With HSEsol, we obtain for ScY2AlO6 (space group P-6m2, No. 187) a computed E_g^dir of 4.772 eV. Calculations on B2Al3AsSb4 (space group Imm2) with GGA-PBE (remark: doubtful) yield a N(E) within ~0.2 eV of E_F of 0.057 states/eV per atom. With PET-MAD-S 1.6 (machine-learned potential), we obtain for Au2CuSn (space group P4mm) a lowest optical-branch frequency at the BZ center (negative for an imaginary mode) of 41.42 cm⁻¹. With GGA-PBE, we obtain for LiAsZr2O6 (space group P4/mmm, No. 123) an E_f of -2.0 eV per atom. Calculations on 2H-CaGe2 with PET-OMat-S (machine-learned potential) yield a bulk modulus K of 49 GPa. With PET-OMat-S (machine-learned potential), we obtain for ordered Co2Ti0.5Zr0.5Si2 (space group C2/m, No. 12) (remark: without LO-TO splitting) a highest phonon wavenumber at q = 0 (without LO–TO splitting) of 504 cm⁻¹. Calculations on ordered In0.8Al0.2As (space group R3m, No. 160) with PET-MAD-S 1.6+D3(BJ) (machine-learned potential) yield an elastic constant C44 of 23.50 GPa, a Poisson's ratio (Hill) of 0.307, an empirical Vickers hardness estimate of 4.057 GPa, a polycrystalline longitudinal elastic wave velocity v_l of 4.258 km/s, a speed of sound (shear waves, polycrystal) of 2.247 km/s and a Debye temperature from elastic constants of 249.7 K. Calculations on Cr4MnFeB4 (space group P4/m, No. 83) (+0.75% axial strain in the [001] direction) with CHGNet 0.3.0 (machine-learned potential) yield a volume of 9 A^3/atom. With PBEsol+D3(BJ), we obtain for spinel CdAl2O4 (+1.6% axial strain in the [001] direction) an effective mass of electrons of 0.30 m0. Calculations on Sr2MnCoO6 (space group P4/mmm, No. 123) with LAK yield a N(E) within ~0.2 eV of E_F of 0.367 states/eV per atom, a spin polarization near the Fermi level of -57.57 % and a max. atomic spin moment m_s of 2.766 μB. With PET-MAD-S 1.6 (machine-learned potential), we obtain for RuSi2 (space group Fm-3m, No. 225) a volume of 15 A^3/atom. With MS2, we obtain for Sr4MoFe3O12 (space group P4/mmm, No. 123) (remark: doubtful: it includes the strain energy of another functional's geometry) an E_f of -2.3 eV per atom. Calculations on Ga4Al2P5As (space group Pmm2, No. 25) with GGA-PBEsol yield a polycrystalline longitudinal elastic wave velocity v_l of 6.261 km/s, a speed of sound (shear waves, polycrystal) of 3.595 km/s and a Debye temperature from elastic constants of 433.5 K. With MACE-MPA-0 (machine-learned potential), we obtain for Ti2MoCo (space group P4/mmm) an elastic constant C44 of 34.15 GPa, a Poisson's ratio (Hill) of 0.383, a polycrystalline longitudinal elastic wave velocity v_l of 5.465 km/s, a speed of sound (shear waves, polycrystal) of 2.383 km/s and a Debye temperature from elastic constants of 328.8 K. Calculations on Ba3SrNb2O9 (space group P63/mmc, No. 194) (under biaxial strain of -1.5% in the (0001) plane) with GGA-PBE yield a volume of 17 A^3/atom. In the lab, unstrained Ba3SrNb2O9 (P63/mmc) shows a volume of 16.33 Å³/atom (diffraction). With rev-vdW-DF2, we obtain for ordered W0.5Mo0.5Se2 (space group P-6m2, No. 187) (under biaxial strain of +2.25% in the (0001) plane) a volume of 22 A^3/atom.